BSE on r²SCAN predicts that GeKNdS4 in P21 has a linear dichroism at the S 1s absorption edge of 0.53 Mb and a BSE core-exciton binding energy of the first S K-edge peak of 1.3 eV. r²SCAN, with HSE06's ε∞ gives YMoO3 in Pnma a maximum zone-center phonon frequency with LO-TO splitting of 692 cm-1 and a zero-frequency birefringence of 0.563. Boltzmann equation in r²SCAN+rVV10 gives InS3Sc in Cmc21 a relative coherence contribution to the lattice thermal conductivity at 300 K (BTE, r2SCAN) of 2.24 %, a ratio of κL in the most conductive direction to that in the least conductive at 300 K (Boltzmann transport, r²SCAN) of 6.01, a lattice thermal conductivity along the least conductive direction at 300 K (BTE, r2SCAN) of 1.39 W/m-K, a r2SCAN BTE mode-averaged phonon linewidth normalized by frequency at 300 K of 1.80 % and a BTE-calculated mean phonon thermal conductivity κph at 300 K using the r²SCAN functional of 5.23 W/m-K. r²SCAN+U predicts that B2MgMnO5 in P-1 has a maximum local magnetic moment of 4.14 Bohr magnetons, a saturation magnetic polarisation Js of 0.00 T and an energy by which FM order is favored over the best competing order of -14 meV per magnetic atom. DFT (PBEsol) predicts that the (130) surface of La2InN in Cmcm has a surface formation energy of 0.89 J/m2. strained cells' levels (r²SCAN, without spin-orbit coupling) predicts that ScNbO2(SeO3)2 in P21/c has a CBM deformation potential E_def of 0.6 eV. DFT (r2SCAN) predicts that a (130)-oriented Ge3Y surface in Cmcm has a surface formation energy of 0.93 J/m2. strained cells' stresses (r²SCAN+rVV10) gives orthorhombic magnesium germanium nitride in Pna21 a P-wave modulus (AMSET input) of 286 GPa. anisotropic Eliashberg theory in r²SCAN predicts that L21-AlNi2Ti has a Tc within anisotropic Migdal-Eliashberg theory at the r2SCAN level of 3.1 K. DFT (r2SCAN) gives a (011)-oriented monoclinic LiO2Y surface a surface formation energy of 0.93 J/m2. hybrid DFT (HSE06) gives V3MoO6 in R3 (remark: without spin-orbit coupling) a smallest HSE06 direct gap between the first and second conduction bands near the band edge (up to 5 eV) of 0.64 eV. DFT (PBEsol) gives CuSr in P63/mmc a bulk resistivity at room temperature of 12.7 μΩ·cm. r²SCAN+rVV10 gives In3Se4 in Fd-3m a volume of 27.2 Å3/atom. r²SCAN+rVV10 predicts that CdSiN2 in Pna21 has an incompressibility of 194 GPa. DFT (r2SCAN) gives dicobalt boride (Co2B) in I4/mcm a magnetization M of 0.89 μB/atom. In the lab, Co2B (I4/mcm) shows a saturation moment per atom of 0.5222 μB (single crystal, easy-axis spontaneous magnetization from Arrott-Belov plots). r²SCAN+rVV10 predicts that AsGaGe2 in I-42d has a crystal density of 5.25 g cm⁻³, an energy relative to competing phases of 174 meV atom⁻¹ and an energy of cohesion of 3.60 eV/atom.